Au₄OS (P4̄3m, No. 215) by DFT (PBEsol) → electron band mass 0.50 mₑ
SnPt2S2Te3Se, sheet, -1.2% uniaxial strain along a shortest lattice vector by r2SCAN+rVV10 (remark: doubtful) → conduction band minimum below the vacuum level 4.24 eV
ordered InAs₀.₅Sb₀.₅ (Pmm2, No. 25) by LDA+SOC → mean atomic volume 23.8 A^3/atom
cubic Laves phase SrPd2 (Fd-3m) by r2SCAN meta-GGA → mean atomic volume 20.3 A^3/atom [measured: volume = 19.97 Å³/atom (diffraction)]
Ag₂NiSn intermetallic (F4̄3m, No. 216) by MACE-MPA-0 (machine-learned potential) → incompressibility 99 GPa
ScGa₂B₃N₆ (Cm, No. 8) by AM05 → computed band gap Eg 2.45 eV
zirconium nickel phosphide Zr₂NiP (P2₁/m, No. 11), (001) biaxial strain, ε = +1.6% by DFT (PBE) → average DOS within approximately ±0.2 eV of the Fermi level 0.789 states/eV per atom, E(ε) − E(0) 7.247 meV atom⁻¹, average in-plane stress (tensile positive) 4.150 GPa
AgAlSSe (R3m, No. 160) by PET-OMAD-S+D3(BJ) (machine-learned potential) (remark: without LO-TO splitting) → ω_max(Γ) 529 cm^-1
strontium zirconium hafnium oxide Sr₂ZrHfO₆ (P4mm, No. 99) by SevenNet-0 (machine-learned potential) → E_f -3.31 eV atom⁻¹
lanthanum yttrium oxide La₄Y₂O₉ (C2/m, No. 12), (001) biaxial strain, ε = +3% by DFT (PBE) → mean atomic volume 16.0 A^3/atom
CdAs2O6 (P-31m), +3% biaxial strain in the (0001) plane by DFT (PBEsol) → unit cell dimension a 5.027 angstrom, cell parameter along the c axis 4.766 angstrom, calculated density 5.705 g/cm^3, average nearest-neighbor distance 1.929 angstrom, smallest first-neighbour distance of arsenic 1.878 angstrom, maximum first-shell As–neighbour separation r_max 1.878 angstrom [measured: unstrained CdAs2O6 (PbSb2O6 type, P-31m): a = 4.83, c = 4.87 Å]
AlBN₂ (P6̄m2, No. 187), under 4.5 GPa pressure by PBE+D3(BJ) → computed band gap Eg 1.91 eV
NaCl-type HgS by WC (remark: doubtful: it includes the strain energy of another functional's geometry) → E_f -0.10 eV atom⁻¹ [measured: HgS (P3121): formation enthalpy = -58 kJ/mol (298 K, thermochemical tables)]
Mg₃SeTe₂ (Imm2, No. 44) by r2SCAN meta-GGA → computed minimum direct energy gap 2.854 eV
InGaAsSb (Pmm2), +2.4% uniaxial strain along [100] by DFT (PBE) → E(ε) − E(0) 3.404 meV atom⁻¹, σ_uniaxial (tensile > 0) 1.519 GPa
RuSi (P213), on the lattice of CoSi by DFT (PBE) → average nearest-neighbor distance 2.294 angstrom, average Ru-site bond length (13 nearest neighbors) 2.534 angstrom
InGaN2 (Pmn21), -1% uniaxial strain along [010] by MACE-MPA-0 (machine-learned potential) → mean atomic volume 13.7 A^3/atom
Li₄ZrTiSi₂O₁₀ (P4mm, No. 99), (001) biaxial strain, ε = -2.4% by HSE06 hybrid DFT → computed minimum direct energy gap 5.696 eV
Be3AlPBi2 (P-6m2), at 2 GPa by DFT (PBE) → computed band gap Eg 0.00 eV
NiAl intermetallic (P2₁3, No. 198) by DFT (PBE) (remark: without LO-TO splitting) → ω_max(Γ) 381 cm^-1
ordered PtGe₀.₁₂₅Si₀.₈₇₅ (Cm, No. 8), (010) biaxial strain, ε = +0.5% by PET-OMAD-S (machine-learned potential) → E(ε) − E(0) 0.430 meV atom⁻¹, average in-plane stress (tensile positive) 0.934 GPa
barium calcium iridium oxide Ba₂CaIrO₆ (Fm3̄m, No. 225) by PET-OMat-S (machine-learned potential) (remark: not the ground state) → mean atomic volume 15.1 A^3/atom [measured: volume = 14.63 Å³/atom (298 K, diffraction)]
Cs₂PtH₃F₃ (Fmm2, No. 42) by PET-MAD-S 1.6 (machine-learned potential) (remark: without LO-TO splitting) → ω_max(Γ) 2390 cm^-1
molybdenum silicide MoSi (P2₁3, No. 198), (110) biaxial strain, ε = +2.4% by DFT (PBE) → average DOS within approximately ±0.2 eV of the Fermi level 0.723 states/eV per atom, E(ε) − E(0) 20.50 meV atom⁻¹, average in-plane stress (tensile positive) 9.079 GPa